Calculated properties

With PET-OMAD-S (machine-learned potential), we obtain for Lu₂SiSe (R3̄m) a mean atomic volume of 22.2 Å3/atom.
Calculations on Ba₂MgCa (Imm2) with SOGGA yield a near-Fermi-level density of states (DOS, window half-width ≈ 0.4 eV) of 1.062 states/eV per atom.
Calculations on LaScCuSi₂ (I4̄m2) with PET-MAD-S 1.6 (machine-learned potential) yield an E_form of -0.68 eV atom⁻¹.
With r²SCAN, we obtain for Ti2AlN (P63/mmc) (+1% biaxial strain in the (0001) plane) a mean atomic volume of 13.2 Å3/atom.
Calculations on MnPd8 (I4/mmm) with GGA-PBEsol yield a lowest zone-center optical phonon frequency (negative if imaginary) of 122.0 1/cm.
With MACE-MPA-0 (machine-learned potential), we obtain for BaCa2Mg (P4/mmm) (remark: without LO-TO splitting) a highest-frequency Γ mode without LO–TO splitting of 172 1/cm.
With GGA-PBEsol, we obtain for MgScSe₂ (R3̄m) a near-Fermi-level density of states (DOS, window half-width ≈ 0.2 eV) of 0.521 states/eV per atom, a mean Fermi velocity ⟨v_F⟩ of 3.882 10⁵ m/s, a shear modulus (VRH average) of 44.16 GPa, a polycrystalline Young's modulus (Hill) of 110.5 GPa, an elastic stiffness coefficient c11 of 132.2 GPa and an elastic stiffness coefficient c12 of 41.35 GPa.
With GGA-PBEsol, we obtain for AgCuSc2S4 (I-42m) a m_e* of 1.34 m_e.
Calculations on ordered W₁.₅Mo₀.₅Co (Fmm2) with PBEsol+DMFT yield a largest long-lived d-shell local moment in the paramagnetic state of 0.115 Bohr magnetons and a maximum short-time (τ = 0) d-shell moment of 1.764 Bohr magnetons.
With PET-OMAD-S (machine-learned potential), we obtain for ScAuGe (F-43m) (+0.8% uniaxial strain along [111]) a mean atomic volume of 19.9 Å3/atom. When unstrained ScAuGe (P63mc) is measured, the volume is 18.34 Å³/atom (diffraction).
Calculations on Mo₄Rh (R3̄m) with optB86b-vdW yield an E_form of 0.09 eV atom⁻¹.
With r²SCAN, we obtain for FrTl₂NbSe₃S (Cm) a m_h* (harmonic average over directions) of 0.667 m_e, a maximum zone-centre phonon frequency ω_max of the modelled cell of 428.1 1/cm and an E_mix (ref. FrTl₂NbS₄ and FrTl₂NbSe₄, both I4̄2m) of -3.636 meV/atom.
Calculations on Al2PSb (P-4m2) (-1% biaxial strain in the (110) plane) with PBEsol on HSE06 bands with spin–orbit coupling yield a mean mobility of electrons over crystal directions at 300 K of 843.0 cm² V⁻¹ s⁻¹, an average electron mobility in the strained plane at 300 K of 847.5 cm² V⁻¹ s⁻¹, an electron mobility μ_⊥ (perpendicular to the strained plane, T = 300 K) of 834.0 cm² V⁻¹ s⁻¹, a hole mobility at 300 K averaged over x, y and z of 729.9 cm² V⁻¹ s⁻¹ and a μ_h (300 K, perpendicular to the strained plane) of 788.9 cm² V⁻¹ s⁻¹.
With r²SCAN, we obtain for Pb₂Sn₂Se₂TeS (Cm) (uniaxially strained by +1.6% along [010], zero transverse strain) a calculated minimum direct band gap of 0.533 eV.
With HISS, we obtain for Al₄AsTe₃ (I4/mmm) a calculated bandgap energy of 0.00 eV.
With r²SCAN, we obtain for In₂GaAs₃ (Cmc2₁) a density of 5.474 g cm⁻³, a mean NN distance of 2.546 angstrom, an a of 4.199 angstrom, a b-axis lattice constant of 21.90 angstrom, a cell length c of 6.914 angstrom and an average distance from the As site to its 4 nearest neighbors of 2.584 angstrom.
With GGA-PBEsol, we obtain for FeCo₂Al₄ (I4/mmm) a polycrystalline shear wave velocity of 4.434 km s⁻¹ and an elastic-constant Debye temperature T_D of 626.9 K.
Calculations on VZrCN (P4/nmm) (using the VTiCN cell parameters) with HSE yield a near-Fermi-level density of states (DOS, window half-width ≈ 0.2 eV) of 0.355 states/eV per atom.
Calculations on GeNb₂SiSb₂ (P4̄m2) with optB88-vdW yield a near-Fermi-level density of states (DOS, window half-width ≈ 0.4 eV) of 0.244 states/eV per atom.
With SevenNet-0 (machine-learned potential), we obtain for Pb₄SSe₂Te (R3m) (at p = 6 GPa) a lowest zone-center optical phonon frequency (negative if imaginary) of 41.33 1/cm.
With MACE-MPA-0 (machine-learned potential), we obtain for NiAs-type MgSe ((0001)-plane biaxial strain: +2%) a strain energy E_s of 7.191 meV/atom and a ⟨σ_∥⟩ (tension positive) of 2.645 GPa.
Calculations on Ca₂Ti₂SnSiO₁₀ (C2) ((010)-plane biaxial strain: +1.5%) with PET-OMAD-S (machine-learned potential) yield a mean atomic volume of 12.5 Å3/atom.
Calculations on AuAsSe (Cm) with rVV10 yield a mean atomic volume of 22.9 Å3/atom.
With SevenNet-l3i5 (machine-learned potential), we obtain for LaNi2In (R-3m) a lowest zone-center optical phonon frequency (negative if imaginary) of 78.74 1/cm.